Computed values

InGa3O6 (Cm), +1.5% biaxial strain in the (001) plane by PBE -> V/N 12.2 Å³ per atom
ScAlO3 (R3c), +3.6% uniaxial strain along [11-20] by PBE -> hole effective mass (harmonic mean over directions) 1.043 mₑ, strain energy per atom 10.76 meV/atom, stress along the uniaxial loading direction (positive for tension) 9.833 GPa
Fe2P-type BaCl₂, -3% strain along [0001], no Poisson relaxation by PBEsol -> low-frequency dielectric constant 9.6 [measured: unstrained BaCl2 (Pnma): static permittivity = 11.4 (293 K, anhydrous, at 60 MHz)]
sphalerite (ZnS) by r2SCAN -> E_form -1.00 eV per atom [measured: formation enthalpy = -205.98 kJ/mol (sphalerite, 298.15 K)]
Zn₆HgTe₇ (R3m, rhombohedral) by PBE -> D_calc 5.779 g/cc, average nearest-neighbor distance 2.686 angstrom, lattice constant a 4.415 angstrom, lattice parameter c 75.89 angstrom, average Zn-site bond length (4 nearest neighbors) 2.689 angstrom
Zr₃Sc₅Si₈ (C2, monoclinic) by PBE -> V/N 18.0 Å³ per atom
InYAl2N4 (P-42m) by PBE -> CBM effective mass 0.22 mₑ
κ-Fe₃AlC by TPSS -> DOS near EF (about ±0.2 eV) 0.845 states/eV per atom, spin polarization P close to the Fermi level -14.22 %, maximum site-projected spin moment 1.256 μ_B
RbLiSO (P3m1, trigonal) by PBE -> V/N 23.4 Å³ per atom
zinc-blende SiGe (F-43m), +1.2% biaxial strain in the (110) plane by PET-OMAD-S (machine-learned potential) -> strain energy per atom 2.994 meV/atom, average of the two in-plane principal stresses (tension taken as positive) 1.884 GPa
Zn₃S₂Se (P3m1, trigonal) by r2SCAN -> V/N 20.6 Å³ per atom
Pd₃IrPt₂Ge₃ (Pm, monoclinic), (010)-plane biaxial strain: +3%, cell clamped out of plane by PET-OMat-S (machine-learned potential) -> strain energy per atom 30.57 meV/atom, average of the two in-plane principal stresses (tension taken as positive) 9.632 GPa
GeSi₃O₈ (Cmmm, orthorhombic), -0.8% (001) biaxial strain by rev-vdW-DF2 -> hole effective mass (harmonic mean over directions) 1.289 mₑ
Cd2ZnCl6 (P-3m1), +4.5% uniaxial strain along [11-20] by PBE+D4 -> CBM effective mass 0.37 mₑ
SnF₄ (I4/mmm, tetragonal), +1.6% (001) biaxial strain by rev-vdW-DF2 -> CBM effective mass 0.59 mₑ
rutile SnO2 (P42/mnm), +1% uniaxial strain along [100] by rigid-ion Morse (force field) -> V/N 12.0 Å³ per atom [measured: unstrained SnO2 (P42/mnm): volume = 11.92 Å³/atom (diffraction)]